{"formula": "Pb2CdSSe2", "sg": "P-3m1", "xc": "HSE06 hybrid DFT", "effective mass of electrons [m₀]": 0.17}
{"formula": "SrTiF6", "sg": "R-3m", "case": "-0.75% biaxial strain in the (0001) plane", "xc": "HSE06+BSE", "binding energy of the first direct exciton [eV]": 2.876, "lowest bright exciton energy [eV]": 4.504, "589 nm refractive index with excitonic contributions included": 1.667}
{"formula": "Ba2Bi2O2S3", "sg": "C2/m", "xc": "HSE06 hybrid DFT", "S–neighbour distance averaged over the 2 closest atoms [Å]": 2.827}
{"formula": "chalcopyrite InGaP2", "sg": "I-42d", "xc": "MACE-MPA-0 (machine-learned potential)", "ΔE (vs. P-4m2 phase) [meV atom⁻¹]": -8.27}
{"formula": "MgZn2N2", "sg": "P-3m1", "case": "-1% biaxial strain in the (0001) plane", "xc": "LAK", "theoretical min. direct gap [eV]": 0.910}
{"formula": "SnPtS4", "sg": "P2/m", "xc": "r2SCAN meta-GGA", "remark": "without LO-TO splitting", "highest Γ-point phonon frequency [1/cm]": 381}
{"formula": "LaAu2GeSi", "sg": "I4mm", "xc": "DFT (PBEsol)", "mean atomic volume [Å^3/atom]": 19.7}
{"formula": "CaCdOS", "sg": "P63mc", "xc": "DFT (PBEsol)", "frequency of the lowest Γ-point optical mode (negative values denote imaginary frequencies) [1/cm]": 48.99, "average electronic part of the relative permittivity": 5.171, "static refractive index n(0) averaged over directions": 2.274, "birefringence Δn (ne − no)": -0.072}
{"formula": "NbPd2", "sg": "Immm", "case": "-2% biaxial strain in the (100) plane", "xc": "PET-OMat-S (machine-learned potential)", "total energy per atom referenced to zero strain [meV atom⁻¹]": 11.24, "half-trace of the in-plane stress tensor (compression negative) [GPa]": -5.592}
{"formula": "TiIr2Al", "sg": "Fm-3m", "xc": "SOGGA", "electronic density of states near the Fermi level (within about 0.2 eV) [states/eV per atom]": 1.208, "mean Fermi velocity ⟨vF⟩ [10⁵ m/s]": 2.138}
{"formula": "La3P2Se", "sg": "C2/m", "xc": "r²SCAN+SOC", "mean atomic volume [Å^3/atom]": 28.0}
{"formula": "TlPN2", "sg": "Fd-3m", "xc": "PET-MAD-S 1.6 (machine-learned potential)", "longitudinal sound velocity vl (polycrystalline) [km/s]": 6.408, "transverse acoustic velocity vT in polycrystalline form [km/s]": 3.585, "ΘD (elastic) [K]": 503.1}
{"formula": "27R-SiC", "sg": "R3m", "xc": "PET-OMat-S (machine-learned potential)", "mean atomic volume [Å^3/atom]": 10.5, "observed": "volume = 10.34 Å³/atom (27-layer polytype, diffraction)"}
{"formula": "Ga2AlAs2P", "sg": "Cm", "xc": "r2SCAN meta-GGA", "formation energy per atom [eV per atom]": -0.53}
{"formula": "Co2NbSi2", "sg": "I4/mmm", "case": "+2.4% biaxial strain in the (100) plane", "xc": "r2SCAN meta-GGA", "frequency of the lowest Γ-point optical mode (negative values denote imaginary frequencies) [1/cm]": 137.8}
{"formula": "InMnVBr6", "sg": "P312", "xc": "HISS", "electronic density of states near the Fermi level (within about 0.2 eV) [states/eV per atom]": 0.020, "spin polarization around the Fermi energy [%]": -46.54, "highest spin magnetic moment among all atomic sites [μB]": 4.670}